Calculated properties

## 4Hb-TaSe2 [P63/mmc]
r²SCAN+D3(BJ) results
mean density of states in a window of roughly ±0.4 eV centred on E$_F$: 0.524 states/eV per atom

## 2H-silicon carbide, (10$\bar{1}$0) facet, 10.7 Å film, hydrogen-capped
HSE06 results
VBM depth below vacuum: 5.56 eV

## ScGaZnO$_4$ [R3m], (11$\bar{2}$0) facet, 8.2 Å film
LDA+U results
remark: doubtful: it includes the strain energy of another functional's geometry
surface formation energy: 1.38 J/m2

## Nb$_4$FeSi [P4/mcc]
PBEsol results
mean density of states in a window of roughly ±0.4 eV centred on E$_F$: 1.044 states/eV per atom

## YAgF$_4$ [R$\bar{3}$m], (11$\bar{2}$0) facet, 6.0 Å film
LDA results
VBM depth below vacuum: 6.94 eV

## GaBP$_2$ [P3m1], Ge$_{Ga}$ center, 1 in 9
PET-OMat-S (machine-learned potential) results
energy of substitution: 0.60 eV

## HfSSe [P3m1]
PBE+D3(BJ) results
cell parameter a: 3.662 angstrom
c lattice constant: 17.74 angstrom

## CaCdPb [P$\bar{6}$2m], (10$\bar{1}$0) facet, 13.3 Å film
PBE results
mean density of states in a window of roughly ±0.2 eV centred on E$_F$: 0.383 states/eV per atom

## K$_2$Na$_2$Pb$_2$PN$_3$ [Fmm2]
PBE results
E$_{mix}$ (ref. KNaPbN$_2$ and KNaPbP$_2$, both P$\bar{4}$m2): 24.56 meV per atom

## SnGe$_4$SeTe$_4$ [Cm], Sn$_{i}^{0}$ center, 30-atom cell, from the pure elements
r²SCAN+rVV10 results
formation enthalpy: 2.12 eV

## fluorite-type CoSi2 [Fm-3m]
PBEsol results
mean density of states in a window of roughly ±0.2 eV centred on E$_F$: 0.354 states/eV per atom
⟨v$_F$⟩: 7.314 10⁵ m/s

## YAlO$_3$ (yttrium orthoaluminate) [R32]
SevenNet-l3i5 (machine-learned potential) results
volume: 11.7 Å³/atom
experiment: YAlO3 (P63/mmc): volume = 12.34 Å³/atom (diffraction)

## ordered Cs$_{0.5}$Rb$_{0.5}$Cl [P4/mmm], (110) facet, 10.1 Å film
PBEsol results
VBM depth below vacuum: 5.80 eV

## CoFe [Amm2], (010) facet, 8.0 Å film
EAM (force field) results
surface formation energy: 1.77 J/m2

## InGaNSb [P3m1], (11-20) surface, 3.9 Å film
PBEsol results
electron affinity: 3.59 eV

## Ti6TaVC4 [Cm]
PBE results
cell parameter a: 10.49 angstrom
lattice parameter b: 6.045 angstrom
c lattice constant: 6.060 angstrom

## SnSb (tin antimonide) [I$\bar{4}$m2]
PBE results
mean density of states in a window of roughly ±0.2 eV centred on E$_F$: 0.513 states/eV per atom

## Ni (nickel), (001) facet, 12.1 Å film
EAM (force field) results
surface formation energy: 1.57 J/m2
experiment: Ni (Fm-3m): mean surface energy = 1.81 J/m² (solid at melting point)

## TaS$_2$ (tantalum disulfide) [R$\bar{3}$m], atomically thin sheet, 3 layers
PBE+D3(BJ) results
cleavage energy: 0.56 J/m2

## ordered Ge$_{1.5}$Si$_{1.5}$N$_4$ [Imm2], V$_{N}^{0}$ center (site 2 of 4), 28-atom cell
PBE results
calculated largest energy gap near the Fermi level: 1.202 eV
calculated HOMO-LUMO gap: 0.000 eV

## SnS [Pnma], (010) surface, 8.0 Å film
PBEsol results
surface formation energy: 0.43 J/m2

## Cu$_3$Sn [Pmmn], (100) facet, 4.3 Å film
PBEsol results
surface formation energy: 1.37 J/m2

## PdNiGe$_2$ [Pmc2$_1$]
LDA results
cell parameter a: 3.465 angstrom
lattice parameter b: 5.947 angstrom
c lattice constant: 5.468 angstrom
crystallographic density D$_x$: 9.150 g/cm³
average distance from each atom to its closest neighbor: 2.368 angstrom
min. internuclear distance: 2.342 angstrom

## In$_3$Ga$_4$P$_2$As$_5$ [R3m], Te$_{As}$ center (site 3 of 5), 6.67% Te
LDA results
calculated HOMO-LUMO gap: 0.000 eV